DFT results

At the DFT-PBEsol level, KBiHf2O6 (space group Pmm2) shows an average volume per atom of 14 Å^3/atom. At the PBEsol+D3(BJ) level, rock-salt CdS (space group Fm-3m) (started as rocksalt) (remark: doubtful: the gap is so narrow that the bands may be crossed or inverted) shows a calculated electronic band gap of 0.1 eV. Measurements on CdS (wurtzite, P63mc) find a band gap of 2.5 eV. At the GFN1-xTB (tight binding) level, W2MoS9 (space group Cmmm) shows a density of states within about 0.4 eV of the Fermi energy of 0.514 states/eV per atom. According to DFT-PBE, Cu2CrSnS4 (space group I-42m) has a net magnetic moment μ of 0.3 μB per atom. According to PET-OMAD-S (machine-learned potential), CuZnS2 (space group Pmc21) (-2.25% uniaxial strain along [100]) has a total energy per atom referenced to zero strain of 1.477 meV/atom and a σ (uniaxial, tension positive) of -1.108 GPa. According to DFT (r2SCAN), K2Sr8Si3S5 (space group Fmm2) has a cell parameter a of 12.21 angstrom, a cell parameter along the b axis of 16.02 angstrom, a cell length c of 11.10 angstrom, a crystallographic density Dx of 3.132 g/cm³ and a nearest-neighbor distance averaged over all atoms of 2.863 angstrom. According to DFT (LDA), BaPbF4 (space group P4/nmm) has a conduction-band effective mass of 0.59 m₀. According to DFT (r2SCAN), CoFe (space group Cmmm) has a density of states within about 0.2 eV of the Fermi energy of 0.454 states/eV per atom, an average electron speed at the Fermi level of 5.810 10⁵ m/s, a spin polarization P close to the Fermi level of -46.95 % and a largest atomic spin magnetic moment of 2.982 μ_B. In the lab, Fe0.5Co0.5 (alloy) shows an ordered moment of 2.9 μB (for Fe, neutron diffraction). According to DFT-PBEsol, high quartz (silicon(IV) oxide) (+0.75% biaxial strain in the (10-10) plane) has a cell length c of 5.604 angstrom, a crystallographic density Dx of 2.388 g/cm³, a nearest-neighbor distance averaged over all atoms of 1.619 angstrom, a shortest O–X distance (X in the first shell) of 1.618 angstrom, a distance from oxygen to the furthest atom in its first coordination sphere of 1.621 angstrom and a strain perpendicular to the (10-10) plane of -0.791 %. Experiment gives unstrained SiO2 (β-quartz, P6222) a = 5, c = 5.5 Å and a density of 2.533 g/cm³. At the DFT-PBEsol level, LuSi (space group Cmcm) (remark: without LO-TO splitting) shows a highest phonon wavenumber at q = 0 (without LO–TO splitting) of 372 cm^-1. At the rev-vdW-DF2 level, Y3Ga8 (space group Immm) (remark: doubtful: it includes the strain energy of another functional's geometry) shows a ΔEf of -0.5 eV/atom. According to revPBE, W5MoN6 (space group P-6m2) (+1.5% biaxial strain in the (0001) plane, other dimensions held) has a density of states within about 0.4 eV of the Fermi energy of 0.567 states/eV per atom. According to PET-OMat-S (machine-learned potential), Mg6AuCu (space group P4/mmm) (remark: without LO-TO splitting) has a highest phonon wavenumber at q = 0 (without LO–TO splitting) of 298 cm^-1. According to DFT-PBE, NbWFe2Ga4Ge4 (space group I-42m) (remark: not the ground state) has a net magnetic moment μ of 0.3 μB per atom. At the DFT (r2SCAN) level, In3GaO6 (space group R3) (-1% biaxial strain in the (0001) plane) shows a conduction-band effective mass of 0.20 m₀. According to DFT (r2SCAN), cubic barium silicide (space group P4132) (remark: without LO-TO splitting) has a highest phonon wavenumber at q = 0 (without LO–TO splitting) of 351 cm^-1. Measurements on BaSi2 (orthorhombic, Pnma) find a highest zone-centre phonon of 486 cm⁻¹ (film, Raman microscopy). According to MACE-MPA-0 (machine-learned potential), CdZnTe2 (space group P3m1) (-1% uniaxial strain along [11-20]) has a total energy per atom referenced to zero strain of 0.439 meV/atom and a σ (uniaxial, tension positive) of -0.425 GPa. At the DFT (r2SCAN) level, cobalt monoselenide (space group P63/mmc) (at 8 GPa) shows an average volume per atom of 14 Å^3/atom. Experiment gives CoSe (P63/mmc) at ambient pressure a volume of 15.12 Å³/atom (diffraction). At the DFT (LDA) level, Mn2GaAlPb2 (space group P4mm) (remark: doubtful: the result may owe much to the strain of another method's geometry) shows a net magnetic moment μ of 0.9 μB per atom. According to MS2, HgZnSiS4 (space group I-4) has a calculated minimum direct energy gap of 2.320 eV. At the DFT-PBEsol level, Li3SbTe3S (space group R3m) (remark: doubtful: the gap is so narrow that the bands may be inverted) shows a directionally averaged hole effective mass (harmonic mean) of 0.799 m₀. According to DFT (r2SCAN), Y6ScInN8 (space group R-3m) has an average volume per atom of 14 Å^3/atom. At the WC level, Li2TaSbO6 (space group R-3) shows a calculated electronic band gap of 3.1 eV. According to PET-OMat-S (machine-learned potential), GST-124 (space group I-4m2) (at 4 GPa) has an average volume per atom of 30 Å^3/atom. According to MACE-MPA-0 (machine-learned potential), KAlTi2O6 (space group Amm2) (remark: without LO-TO splitting) has a highest phonon wavenumber at q = 0 (without LO–TO splitting) of 857 cm^-1. At the DFT (r2SCAN) level, zinc(II) sulfate (space group F-43m) (remark: doubtful: it includes the strain energy of another functional's geometry) shows a ΔEf of -1.5 eV/atom. Experimentally, ZnSO4 (phase not stated) has a formation enthalpy of -982.8 kJ/mol (298 K, anhydrous). According to r²SCAN+D3(BJ), a two-dimensional crystal of diantimony tritelluride has an electron affinity (EA) of 4.1 eV. According to MACE-MPA-0 (machine-learned potential), ZnSnCl6 (space group R-3) (remark: without LO-TO splitting) has a highest phonon wavenumber at q = 0 (without LO–TO splitting) of 307 cm^-1. According to DFT-PBE, hexagonal caesium magnesium chloride (space group P63/mmc) has a minimum optical phonon frequency ω_min at the Γ point (imaginary modes negative) of 30.06 cm^-1 and an orientationally averaged electronic relative permittivity εr,∞ of 2.624. According to DFT-PBEsol, KLaHf2O6 (space group P4/mmm) has an average volume per atom of 14 Å^3/atom. According to DFT-PBEsol, rock-salt columbium carbide (space group Fm-3m) (-4.5% biaxial strain in the (111) plane) (remark: without LO-TO splitting) has a highest phonon wavenumber at q = 0 (without LO–TO splitting) of 600 cm^-1. In experiments on unstrained NbC (Fm-3m), the zone-centre TO phonon is 17 THz (zone-centre optical mode, TO and LO not distinguished). According to DFT-PBE, CoCuSn2 (space group P-3m1) (-2.4% biaxial strain in the (11-20) plane) has an average volume per atom of 18 Å^3/atom.